Simulation summary

Formula, Symmetry, experiment, Theory, Result
F5GaLi2, P4/mmm, -, HSE, calculated smallest direct gap 7.330 eV
SiC, I212121, SiC (R3m): volume 10.33 Å³/atom (diffraction), vdW-DF3-opt2, volume 11 Å³/atom